DFT results

Compound & Symmetry & Case & expt. & Theory & Remark & Result \\
\hline
wurtzite-type GaN with Sc substituting 25% of the cations in c-axis-oriented columns & - & no applied stress or strain, modeled with a Ga36Sc12N48 cell & - & HSE06 & - & cell length a 3.274 Å; lattice constant c 5.198 Å \\
w-ZnO:Cd with Cd at 50% of cation sites & - & σ = 0, single SQS configuration, Zn24Cd24O48 & - & PBEsol & not checked against measurements & cell length a 3.415 Å; lattice constant c 5.439 Å \\
(Ca, F) co-doped rutile TiO2 with 1 Ca replacing Ti and 2 F replacing O in 16 formula units & - & minimum-energy configuration among those examined, no residual stress, sp. gr. P1, rutile parent-cell axes (a ≤ b) & - & r2SCAN+rVV10 & not checked against measurements; the rutile cell can't hold a distortion that may lower it & a-axis length 4.615 Å; b 4.620 Å; lattice parameter c 2.991 Å; unit-cell volume per formula unit (V/Z) 31.89 Å3; maximum angular distortion of the unit cell from 90° 0.5 deg \\
layered hexagonal (held flat) ZnO with Mg on 16.7% of the cation sites & - & clamped to the wurtzite phase's (0001) plane at +3% biaxial strain, one quasi-random Zn40Mg8O48 cell & - & LDA & not checked against measurements & cell length a 3.291 Å; lattice constant c 4.531 Å \\
planar-constrained hexagonal h-Al0.83Sc0.17N with 2.08% of the cations replaced by La & - & σ = 0, single SQS configuration, Al39Sc8LaN48 & - & LDA & not checked against measurements & cell length a 3.365 Å; lattice constant c 4.208 Å \\
Ca3Tl5 & Cmcm & lattice parameters b < a < c & - & r²SCAN & - & cell length a 10.306 Å; b 8.294 Å; lattice parameter c 10.697 Å \\
w-Al0.75Sc0.25N:Ga with Ga at 16.7% of cation sites & - & σ = 0, single SQS configuration, Al28Sc12Ga8N48 & - & HSE06 & not checked against measurements & cell length a 3.230 Å; lattice constant c 5.052 Å \\
ZrO2, polar orthorhombic phase (Pca21) & - & (101) epitaxial film, in-plane biaxial strain +3% & - & LDA & not checked against measurements & cell length a 5.227 Å; lattice parameter b 5.167 Å; lattice constant c 5.044 Å \\
wurtzite GaN with Sc on 16.7% of the cation sites & - & (0001) film at -1% biaxial strain, one quasi-random Ga40Sc8N48 cell & - & r2SCAN+rVV10 & not checked against measurements & cell length a 3.203 Å; lattice constant c 5.234 Å \\
Ca-Ge co-doped wurtzite AlN with 25% Ca and 25% Ge on the cation sites & - & σ = 0, single SQS configuration, Al24Ca12Ge12N48 & - & LDA & not checked against measurements & cell length a 3.257 Å; lattice constant c 5.140 Å \\
w-AlN:Sc with Sc at 29.2% of cation sites & - & σ = 0, single SQS configuration, Al34Sc14N48 & - & LDA & - & cell length a 3.221 Å; lattice constant c 4.941 Å \\
Cu3Au-type LiAu3 & - & - & a = 3.973 Å (diffraction) & PBEsol & - & cell length a 3.985 Å \\
polar orthorhombic (Pca21) ZrO2 with Ni on 9.38% of the cation sites and compensating vacancies on 4.69% of the O sites & - & stress-free, one quasi-random Zr29Ni3O61 cell & - & HSE06 & not checked against measurements & cell length a 5.220 Å; lattice parameter b 5.070 Å; lattice constant c 5.085 Å \\
Zn-Ti co-doped wurtzite AlN with 16.7% Zn and 16.7% Ti on the cation sites & - & (0001)-oriented film at 0% biaxial strain, single Al32Zn8Ti8N48 special quasirandom structure & - & LDA & not checked against measurements & cell length a 3.142 Å; lattice constant c 4.985 Å \\
(Al, Ta) co-doped rutile TiO2 with 1 Al and 1 Ta on Ti sites in 8 formula units & - & coherent (110) epitaxy on MoO2, most stable of the configurations tested, Cm, axes in the ideal rutile setting with a ≤ b & - & LDA & not checked against measurements; for one orientation of the dopants & a-axis length 4.706 Å; b 4.706 Å; lattice parameter c 2.758 Å; unit-cell volume per formula unit (V/Z) 30.50 Å3; maximum angular distortion of the unit cell from 90° 3.0 deg \\
CaTiO3 (perovskite, 8 f.u. cell, 5 Hf in place of Ti) & - & single stress-free SQS cell, P1, axes a_pc ≤ b_pc ≤ c_pc & - & PBEsol & not checked against measurements & a-axis length 3.910 Å; b 3.915 Å; lattice parameter c 3.928 Å; unit-cell volume per formula unit (V/Z) 60.10 Å3; mean interoctahedral B–X–B bond angle 148.1 deg; maximum angular distortion of the unit cell from 90° 1.7 deg \\
w-AlN with Be at 12.5% of the metal sites and charge-balancing vacancies at 4.17% of the N sites & - & σ = 0, single SQS configuration, Al42Be6N46 & - & r2SCAN+rVV10 & not checked against measurements & cell length a 3.090 Å; lattice constant c 4.937 Å \\
rock-salt Al0.75Sc0.25N doped with 12.5 at.% Gd (cation basis) & - & σ = 0, single SQS configuration, Al30Sc12Gd6N48 & - & PBEsol & not checked against measurements & cell length a 4.327 Å \\
Zn-Hf co-doped wurtzite AlN with 4.17% Zn and 4.17% Hf on the cation sites & - & σ = 0, single SQS configuration, Al44Zn2Hf2N48 & - & PBEsol & not checked against measurements & cell length a 3.139 Å; lattice constant c 5.004 Å \\
rock-salt Al0.67Sc0.33N doped with 16.7 at.% B (cation basis) & - & σ = 0, single SQS configuration, Al24Sc16B8N48 & - & LDA & not checked against measurements & cell length a 4.202 Å \\
polar orthorhombic (Pca21) HfO2 & - & (101) film at -1% biaxial strain & - & r²SCAN & not checked against measurements & cell length a 5.244 Å; lattice parameter b 4.980 Å; lattice constant c 5.056 Å \\
zinc blende AlN with Lu on 8.33% of the cation sites & - & stress-free, one quasi-random Al44Lu4N48 cell & - & LDA & not checked against measurements & cell length a 4.400 Å \\
YNi4B & P6/mmm & - & - & RPBE & - & cell length a 5.0333 Å; lattice parameter c 7.0175 Å \\
HfO2 in the polar orthorhombic Pca2_1 structure with Al replacing 6.25% of the cations and O vacancies on 1.56% (compensating) and 3.12% (uncompensated) of the O sites & - & σ = 0, single SQS configuration, Hf30Al2O61 & - & r2SCAN+rVV10 & not checked against measurements & cell length a 5.211 Å; lattice parameter b 4.989 Å; lattice constant c 5.011 Å \\
Mg-Si co-doped wurtzite AlN with 12.5% Mg and 12.5% Si on the cation sites & - & σ = 0, single SQS configuration, Al36Mg6Si6N48 & - & HSE06 & not checked against measurements & cell length a 3.115 Å; lattice constant c 4.978 Å \\
w-GaN:La with La at 33.3% of cation sites & - & (0001)-oriented film at 0% biaxial strain, single Ga32La16N48 special quasirandom structure & - & LDA & not checked against measurements & cell length a 3.394 Å; lattice constant c 5.466 Å \\
perovskite SrTiO3 with 1 La for Sr and 1 Na for Sr in 4 formula units & - & lowest arrangement found, stress-free, space group Amm2, pseudocubic axes a ≤ b ≤ c & - & LDA & not checked against measurements & a-axis length 3.817 Å; b 3.832 Å; lattice parameter c 3.860 Å; unit-cell volume per formula unit (V/Z) 56.46 Å3; mean interoctahedral B–X–B bond angle 165.2 deg \\
polar o-HfO2 co-doped on the cation sublattice with La (3.12%) and Ta (3.12%) & - & σ = 0, single SQS configuration, Hf30LaTaO64 & - & r2SCAN+rVV10 & not checked against measurements & cell length a 5.245 Å; lattice parameter b 5.037 Å; lattice constant c 5.061 Å \\
w-AlN:B with B at 8.33% of cation sites & - & (0001)-oriented film at 0% biaxial strain, single Al44B4N48 special quasirandom structure & - & PBEsol & not checked against measurements & cell length a 3.069 Å; lattice constant c 4.914 Å \\
rutile-type TiO2 & - & (110) film clamped to the lattice of RuO2, space group Cmm2, the ideal rutile cell's axes a ≤ b & - & LDA & not checked against measurements & a-axis length 4.462 Å; b 4.462 Å; lattice parameter c 3.077 Å; unit-cell volume per formula unit (V/Z) 30.64 Å3; maximum angular distortion of the unit cell from 90° 0.8 deg \\
Li-Ti co-doped wurtzite GaN with 12.5% Li and 25% Ti on the cation sites & - & σ = 0, single SQS configuration, Ga30Ti12Li6N48 & - & r²SCAN & not checked against measurements & cell length a 3.237 Å; lattice constant c 5.109 Å \\
layered hexagonal Al0.67Sc0.33N (layers constrained to be planar) doped with 18.8% Zn on the cation sublattice and charge-compensated by 6.25% vacancies on the N sublattice & - & σ = 0, single SQS configuration, Al23Sc16Zn9N45 & - & r²SCAN & not checked against measurements & cell length a 3.487 Å; lattice constant c 4.305 Å \\